| crystal | symmetry | functional | cell volume per atom [Å3/atom] | expt. |
|---|---|---|---|---|
| Ca5Pt4Ag | P4/mmm | r²SCAN | 21.6 | - |
| Ba<sub>3</sub>BiAs<sub>4</sub> | Immm | r2SCAN+rVV10 | 33.3 | - |
| Sr<sub>3</sub>RhN<sub>3</sub> | P6<sub>3</sub>/m | r²SCAN | 19.3 | - |
| Y<sub>3</sub>Ni<sub>2</sub>Ga<sub>7</sub> | Cmmm | r²SCAN | 18.2 | - |
| TbRuGa<sub>3</sub> | Pm-3m | r²SCAN | 17.4 | - |
| ordered Ba<sub>0.5</sub>Sr<sub>0.5</sub>PdIn | P-3m1 | r²SCAN | 28.6 | - |
| CaAgAs | P4/nmm | r²SCAN | 21.9 | CaAgAs (P-62m): volume = 21.32 Å³/atom (diffraction) |
| Na<sub>6</sub>Be<sub>2</sub>O<sub>5</sub> | P4<sub>2</sub>/mnm | r²SCAN | 12.4 | - |